Calculated properties

| crystal | space group | case | theory | remark | result | measured |
|---|---|---|---|---|---|---|
| BN (boron nitride) | - | C_N in a sheet, 25% C-doped | DFT (PBEsol) | - | electron affinity χ 5.39 eV | - |
| Ge₆SiC | P3m1 | Ga_Si, substitution level 1/4 | DFT (r2SCAN) | doubtful: it includes the strain energy of another functional's geometry | substitutional energy 0.25 eV | - |
| CdZnSe₂ | P4̄m2 | Cu_Cd, 25% Cu-doped | vdW-DF2 | - | theoretical maximum gap around the Fermi energy 0.884 eV; theoretical HOMO-LUMO energy gap ΔEHL 0.000 eV | undoped CdZnSe2 (alloy, F-43m): band gap = 2.1 eV (experimental value quoted from Adachi's 2009 compilation) |
| SrAlInS4 | Ama2 | - | hybrid DFT (HSE06) | - | theoretical VBM–CBM gap 3.80 eV | - |
| Cr3Si-type Ta₃Si | - | Bi_Si, 12.5% Bi-doped | DFT (PBE) | doubtful | density of states within about 0.4 eV of the Fermi energy 0.820 states/eV per atom | - |
| ScZnInO₄ | R3m | Al_Zn, substitution level 1/4 | hybrid DFT (HSE06) | doubtful | net spin magnetisation per cell 0.245 Bohr magnetons; maximum local spin moment 0.041 Bohr magnetons | - |
| CdZnO₂ | P3m1 | - | DFT (PBEsol) | - | atomic volume 13.9 Å³/atom | - |
| B₂NP | P3m1 | - | DFT (r2SCAN) | - | electron band mass 0.41 m_0 | - |
| TiNiGe2 | Pmn21 | (100) surface, 5.8 Å film | DFT (PBEsol) | - | specific surface energy 1.33 J/m² | - |
| Mg₂PtO₄ | Imma | Va_Mg (q = 0) (4-fold site), 28 atoms per supercell, pure elements as reference | vdW-DF | doubtful: it includes the strain energy of another functional's geometry | formation energy 7.20 eV | - |
| InAl₅N₆ | P3m1 | O_N (site 2 of 6), 16.7% O-doped | hybrid DFT (HSE06) | doubtful | net spin magnetisation per cell 0.056 Bohr magnetons; maximum local spin moment 0.013 Bohr magnetons | - |
| VSn₂S₆ | C2/m | two-dimensional (2D) nanosheet, 2 monolayers | PBE+D3(BJ) | - | net magnetization 0.11 μ_B/atom | - |